{"formula": "ordered Sn0.5Si0.5P", "sg": "R3m, no. 160", "xc": "rev-vdW-DF2", "calculated VBM–CBM gap [eV]": 0.48}
{"formula": "rhombohedral BaO3Ti", "case": "+1.5% uniaxial strain along [0001]", "xc": "revPBE", "calculated VBM–CBM gap [eV]": 2.36, "expt.": "unstrained BaO3Ti (P4mm): band gap = 3.55 eV (polycrystal, optical band gap)"}
{"formula": "CoCuSbP", "sg": "P3m1", "xc": "r2SCAN meta-GGA", "calculated VBM–CBM gap [eV]": 0.00}
{"formula": "ordered Si0.5Ge0.5", "sg": "P3m1, no. 156", "xc": "HSEsol", "calculated VBM–CBM gap [eV]": 0.81, "expt.": "Si0.5Ge0.5 (alloy, amorphous): optical gap = 1.45 eV (film, hydrogenated a-Si,Ge:H, about 50 at.% Ge, glow discharge, Tauc plot)"}
{"formula": "Al7Co", "sg": "Pmmm, no. 47", "case": "+1.5% biaxial strain in the (001) plane", "xc": "r2SCAN meta-GGA", "calculated VBM–CBM gap [eV]": 0.00}
{"formula": "C4CrNbTi6", "sg": "P-6m2, no. 187", "xc": "r2SCAN meta-GGA", "calculated VBM–CBM gap [eV]": 0.00}
{"formula": "B2Ga3In3N8", "sg": "P3m1, no. 156", "xc": "BLYP", "remark": "doubtful: the gap is so narrow that the bands may be crossed or inverted", "calculated VBM–CBM gap [eV]": 0.11}
{"formula": "GeO7SiY2", "sg": "Cm, no. 8", "xc": "GW (G₀W₀@PBE)", "calculated VBM–CBM gap [eV]": 6.64}
{"formula": "halite (ClNa)", "case": "at 4 GPa", "xc": "GW (G₀W₀@PBE)", "calculated VBM–CBM gap [eV]": 8.58, "expt.": "ClNa (rock-salt, Fm-3m) at ambient pressure: band gap = 8.5 eV (approximate)"}
{"formula": "anatase-type ZrO2", "sg": "I41/amd", "case": "+2% biaxial strain in the (001) plane, other dimensions held", "xc": "DFT (PBEsol)", "calculated VBM–CBM gap [eV]": 3.70, "expt.": "unstrained ZrO2 (P21/c): band gap = 5.5 eV"}
{"formula": "MoS2Se2W", "sg": "P-6m2, no. 187", "case": "-3.6% biaxial strain in the (0001) plane", "xc": "rev-vdW-DF2", "calculated VBM–CBM gap [eV]": 0.90, "expt.": "MoS2Se2W (alloy, P63/mmc): optical gap = 1.74 eV (nanostructure, UV-Vis absorbance)"}
{"formula": "HfNb2O8Ti", "sg": "Cmm2, no. 35", "case": "+3% uniaxial strain along [001]", "xc": "DFT (PBEsol)", "calculated VBM–CBM gap [eV]": 0.00}
{"formula": "YAlB2N4", "sg": "P3m1", "xc": "rev-vdW-DF2", "calculated VBM–CBM gap [eV]": 0.49}
{"formula": "Cs2TlNiF6", "sg": "Fm-3m", "xc": "DFT (PBEsol)", "calculated VBM–CBM gap [eV]": 0.00}
{"formula": "ordered Cd0.75Zn0.25O", "sg": "P-1, no. 2", "case": "C2/m order", "xc": "DFT-LDA", "calculated VBM–CBM gap [eV]": 0.00, "expt.": "Cd0.75Zn0.25O (alloy, Fm-3m): optical gap = 2.8 eV"}
{"formula": "Be2Pd3", "sg": "Fmmm", "xc": "DFT (PBE)", "remark": "doubtful: it relaxed to a cell whose proportions differ from the given one's by over 8%", "calculated VBM–CBM gap [eV]": 0.00}